Simulation summary

Within PBE, a Ga-on-Sn substitution (Ga_Sn) in SnGe5 [P3m1] (1 in 4) is found to have a density of states within about 0.4 eV of the Fermi energy of 0.120 states/eV per atom. Within r2SCAN, the (11-20) surface of alpha-CTa2 [P-3m1] (4.6 Å film) is found to have a workfunction of 3.66 eV. Within LDA, the (11-20) surface of GaAlP2 [P3m1] (11.5 Å film) is found to have an electron affinity of 4.15 eV. The (10-10) facet of ordered Na0.75Li0.25I [R-3m] (3.9 Å film) was studied in PBE, where its calculated bandgap energy equals 2.93 eV. A sheet of Sc2Ge2S5 [P-3m1] (2 layers) was studied in HSE03, where its calculated lowest direct band-gap energy E_dir equals 1.287 eV. A Ga-on-Zn substitution (Ga_Zn) in ZnN2O6 [Pa-3] (1 in 4) was studied in PBEsol, where its unit-cell edge length a equals 7.450 Å, its average bond length at the dopant site (6 nearest neighbors) equals 2.002 Å and its change in average atomic volume equals -1.785 %. A Ga-on-Mg substitution (Ga_Mg) in Mg2Mn3AlSe8 [R-3m] (1 in 4) was studied in PBEsol, where its ΔE_sub equals 1.17 eV. Within r2SCAN, C substituting for P in MoP [P3m1] (1 in 18) is found to have a density of states within about 0.4 eV of the Fermi energy of 0.400 states/eV per atom. Within PBE+D3(BJ), NbWS2Se2 [Cm] is found to have a mean atomic volume of 19.3 A^3/atom. Within LDA, PtGa [P2_13] (remark: doubtful: it includes the strain energy of another functional's geometry) is found to have a formation energy from the elements of -0.64 eV/atom. In experiments on PtGa (P213), the formation enthalpy is -115 kJ/mol (give or take 0.024, by direct synthesis calorimetry). Within PBEsol, InAl2P2As [P3m1] is found to have a formation energy from the elements of -0.39 eV/atom. PtCuAl2 [P21] was studied in PBEsol, where its minimum atomic pair distance r_min equals 2.519 Å.